Calculated properties

2H beta-CuCNS | hybrid DFT (HSE06) | computed largest energy gap near the Fermi level: 3.195 eV | computed HOMO-LUMO energy gap ΔE<sub>HL</sub>: 3.195 eV [measured: band gap 3.6 eV]
1T-niobium disulfide | r²SCAN+D3(BJ) | unit-cell edge length a: 3.369 Å | unit-cell parameter c: 5.878 Å [measured: NbS2 (P-3m1): a = 3.42, c = 5.938 Å (film, 293 K, synchrotron powder XRD)]
Ga<sub>2</sub>In<sub>4</sub>B<sub>2</sub>As<sub>7</sub>N (Cm, monoclinic), mid pair | r²SCAN+D3(BJ) (remark: doubtful: the reference from which the result counts may be unsound) | E(pair) − E(isolated defects): -1.299 eV
Ti5Sb3 (I4/mcm), (101) surface, 9.6 Å film | DFT (LDA) (remark: doubtful: it includes the strain energy of another functional's geometry) | surface formation energy: 1.23 J/m2
In<sub>5</sub>Ti<sub>2</sub> (P4/mbm, tetragonal), (100) face, 14.9 Å thick film | hybrid DFT (HSE06) | workfunction: 3.90 eV
Al<sub>6</sub>CoRu<sub>5</sub> (P4/mmm, tetragonal), neutral V<sub>Ru</sub> (site 1 of 3), 24 atoms per supercell | hybrid DFT (HSE06) | DOS within ~0.4 eV of E<sub>F</sub>: 0.490 states/eV per atom
MoWZr<sub>2</sub>S<sub>8</sub> (Pm, monoclinic), neutral V<sub>S</sub> (site 6 of 8), 24 atoms per supercell | HSE06+D3(BJ) (remark: doubtful: the average over energy may be far from the value at the Fermi level itself, and can even change the other way) | DOS within ~0.4 eV of E<sub>F</sub>: 0.263 states/eV per atom
CsKNa2Te2 (P-3m1) | DFT (r2SCAN) | average electron effective mass: 0.25 m0
InSiTe3 (P-31m), sheet, 1 layer | vdW-DF2 | valence band maximum below the vacuum level: 5.65 eV
Ag4Zn2SnSiO8 (P1) | DFT (r2SCAN) | average electron effective mass: 0.26 m0
AuBa<sub>2</sub>O<sub>2</sub>I (R-3m, rhombohedral) | DFT-PBEsol | volume per atom: 27.8 Å³ per atom
In<sub>2</sub>TeS<sub>4</sub> (I4/m, tetragonal), (100) face, 10.9 Å thick film | HLE17 | EA: 5.71 eV
Ag2SiS3 (P21/c), Sb substituting for S (site 3 of 3), 1 in 12 | DFT-PBEsol | substitution energy: 1.88 eV
hexagonal BTO, Se<sub>O</sub> (site 1 of 2), 1 of 18 replaced | optB88-vdW (remark: doubtful: it includes the strain energy of another functional's geometry) | substitution energy: 4.96 eV
Ru<sub>2</sub>LaSi<sub>2</sub>N (I4/mmm, tetragonal), (100) face, 4.1 Å thick film | SCAN+rVV10 | computed VBM–CBM gap: 0.00 eV
In4GaTe4Se (Imm2), (100) surface, 8.5 Å film | DFT-PBEsol | surface formation energy: 0.35 J/m2
Zn<sub>3</sub>BeTe<sub>4</sub> (I-42m, tetragonal), (100) face, 6.0 Å thick film | hybrid DFT (HSE06) | EA: 4.33 eV
Al<sub>2</sub>Rh (P-62m, hexagonal), (10-10) face, 18.4 Å thick film | MVS | workfunction: 4.64 eV
IrCuS<sub>2</sub> (R-3m, rhombohedral), (11-20) face, 14.3 Å thick film | HSE12s | computed VBM–CBM gap: 1.23 eV
Sb<sub>4</sub>Se<sub>3</sub>Te<sub>3</sub>, neutral V<sub>Sb</sub> (site 1 of 4) in a sheet, 20 atoms per supercell | DFT (r2SCAN) | vertical distance between the top and bottom atoms: 7.103 Å | mean radial displacement of the defect's first coordination shell (positive outward): -0.439 Å | maximum atomic displacement in the host lattice: 2.461 Å
Al<sub>2</sub>AuPtCa (P4/nmm, tetragonal) | DFT-PBEsol | volume per atom: 19.2 Å³ per atom
Hg<sub>5</sub>SeTe<sub>4</sub> (Cm, monoclinic) | DFT (r2SCAN) | unit-cell edge length a: 7.958 Å | b lattice parameter: 4.595 Å | unit-cell parameter c: 18.95 Å
Co<sub>5</sub>Fe<sub>2</sub>Si (Pbam, orthorhombic) | DFT-PBEsol | E<sub>form</sub>: -0.19 eV atom⁻¹
Pt<sub>2</sub>SeS<sub>3</sub> (P-3m1, trigonal) | PET-OMat-S (machine-learned potential) (remark: doubtful: it includes the strain energy of another functional's geometry) | ΔH<sub>mix</sub> relative to PtS<sub>2</sub> (P-3m1) and PtSe<sub>2</sub> (P-3m1): 7.670 meV/atom